Computed values

Compound  Space group  System  Method  Result  experimental value
actinium copper telluride (AcCuTe$_2$)  P2$_1$/c, No. 14  -  r²SCAN  density 7.47 g/cm³; energy above competing phases 61 meV/atom; cohesive energy 4.18 eV/atom  -
yttrium palladium sulfide (YPd$_3$S$_4$)  Pm$\bar{3}$n, No. 223  (211) facet, another cut  r2SCAN+rVV10  surface energy 1.1 J/m²  -
zvyagintsevite (Pd$_3$Pb)  -  -  r²SCAN  density 12.95 g/cm³; energy above competing phases -64 meV/atom; cohesive energy 4.10 eV/atom; states at Fermi level 0.17 per eV per atom  density = 13.32 g/cm³ (zvyagintsevite)
lead chromium oxide (PbCrO$_4$)  I4$_1$/a, No. 88  -  r2SCAN+rVV10  volume 14 Å³ per atom  PbCrO4 (P21/c): volume = 14.67 Å³/atom (diffraction)
indium titanium oxide (In$_2$TiO$_5$)  C2/m, No. 12  -  r²SCAN  volume 12 Å³ per atom  -
intermetallic YbCu$_4$Ag  F$\bar{4}$3m, No. 216  -  r²SCAN  formation energy -0.2 eV per atom  -
rubidium barium hydride (Rb$_3$BaH$_5$)  P6$_3$/mmc, No. 194  -  LDA  density 3.39 g/cm³  -
lithium magnesium fluoride (LiMgF$_3$)  R3c, No. 161  -  r²SCAN  net magnetic moment 0.0 μB per atom  -
Ti$_2$BCl$_2$  R$\bar{3}$m, No. 166  -  rev-vdW-DF2  density 3.66 g/cm³; energy above competing phases 20 meV/atom; states at Fermi level 0.30 per eV per atom  -
ScSbO$_4$  I4$_1$md, No. 109  -  r²SCAN  net magnetic moment 0.0 μB per atom  -
Ir/Co$_2$/Os$_1$/Ag$_1$ stack under +0.5% strain  -  -  GGA-PBEsol  strain energy of magnet and cap 1.50 J/m²  -
Co3CuAl4  Im-3m  interstitial H  r²SCAN  binding energy of one added H atom -0.65 eV; volume that one added H atom takes up 3.6 Å³; change of the cell's net moment with one H atom added 0.12 μB  -